Calculations on NbInO$_{4}$ (space group Pnc2) (biaxial ε$_{∥}$ = -1.2%, (001) plane) with PBEsol yield a lowest zone-center optical phonon frequency (negative if imaginary) of 124.0 cm⁻¹, an ε$_{∞}$ (isotropic average) of 5.303 and a directionally averaged long-wavelength refractive index of 2.303.
With MVS, we obtain for HgCd$_{2}$Mg$_{3}$Se$_{6}$ (space group P3m1) (at the lattice parameters of Mg$_{3}$Cd$_{2}$HgS$_{6}$) a theoretical minimum direct band gap of 2.301 eV.
With PBEsol, we obtain for PbSnSr$_{2}$Si (space group Pm) (biaxial ε$_{∥}$ = -1.2%, (010) plane) a theoretical energy gap of 0.00 eV.
With DSH, we obtain for Al$_{2}$CaO$_{4}$ (space group P2$_{1}$/m) (biaxial ε$_{∥}$ = -1.6%, (001) plane) a theoretical energy gap of 8.75 eV.
Calculations on HfPbO$_{3}$ (space group R3m) with PBEsol yield a lowest zone-center optical phonon frequency (negative if imaginary) of 71.98 cm⁻¹, an ε$_{∞}$ (isotropic average) of 5.913, a directionally averaged long-wavelength refractive index of 2.432 and a linear birefringence (e-ray index minus o-ray index) of -0.045.
Calculations on zinc-blende BeO with r2SCAN0 yield a volume of 6.7 Å³ per atom. In experiments on BeO (P63mc), the volume is 6.90 Å³/atom (diffraction).
With PBEsol, we obtain for Al5Si (space group Cmmm) an E$_{f}$ of 0.05 eV atom⁻¹.
With PET-OMAD-S (machine-learned potential), we obtain for AgKTe (space group P4/nmm) (remark: without LO-TO splitting) a maximum zone-center phonon frequency (no LO-TO splitting) of 134 cm⁻¹.